First-principles data

The (11-20) surface plane of ordered InP0.2As0.8 (space group R3m, rhombohedral) (8.6 Å thick film) was studied in DFT (r2SCAN), where its ionisation energy equals 5.20 eV. The (11-20) surface of CdZnSeTe (space group R3m) (15.3 Å film) was studied in DFT (PBE), where its ionisation energy equals 5.42 eV. Within DFT (PBE), the (001) surface plane of bismuth disulfide (space group C2/m, monoclinic) (4.4 Å thick film) is found to have an ionisation energy of 5.58 eV. The (110) surface plane of xenotime yttrium phosphate (space group I4_1/amd, tetragonal) (7.3 Å thick film) was studied in DFT (r2SCAN), where its ionisation energy equals 7.62 eV. Within DFT (PBEsol), the (110) surface plane of NaCl-type magnesium selenide (7.8 Å thick film) is found to have an ionisation energy of 5.28 eV. The (010) surface plane of YSc2N3 (space group Immm, orthorhombic) (7.0 Å thick film) was studied in hybrid DFT (HSE06), where its ionisation energy equals 3.91 eV. Within DFT (PBE), the (001) surface plane of tetragonal magnesium hydride (6.0 Å thick film) is found to have an ionisation energy of 5.66 eV. A (110) film of NaCl (about 8 Å thick, with Ag for the outermost Na) was studied in PBE+rVV10L, where its ionisation energy equals 6.62 eV. Within WC, the (110) surface plane of cubic gallium phosphide (9.7 Å thick film) is found to have an ionisation energy of 5.33 eV. Experimentally, it has an ionisation energy of 5.95 eV ((110) face). Within DFT (LDA), the (11-20) surface of CdGeO3 (space group R-3c) (7.9 Å film) is found to have an ionisation energy of 6.87 eV. An isolated sheet of boron nitride (space group P-6m2, hexagonal) (layer count 4) was studied in rev-vdW-DF2 (remark: doubtful), where its ionisation energy equals 6.04 eV. The (010) surface plane of MgZn2O3 (space group Imm2, orthorhombic) (4.9 Å thick film) was studied in HSE06@PBE, where its ionisation energy equals 7.34 eV. Within r2SCAN+D3(BJ), an isolated sheet of titanium trisulfide (space group P2_1/m, monoclinic) (layer count 3) is found to have an ionisation energy of 5.58 eV. The (11-20) surface plane of ordered In0.5Sc0.5N (space group P3m1, trigonal) (5.3 Å thick film) was studied in DFT (PBEsol), where its ionisation energy equals 4.48 eV. Within DFT (PBEsol), the (010) surface plane of ordered Mg0.5Zn0.5O (space group C2/m, monoclinic) (4.5 Å thick film) is found to have an ionisation energy of 4.46 eV. A film, in (001) orientation, of Al2Si2O7 (thickness: approx. 9 Å, indexing: ordered cell) was studied in hybrid DFT (HSE06), where its ionisation energy equals 8.24 eV.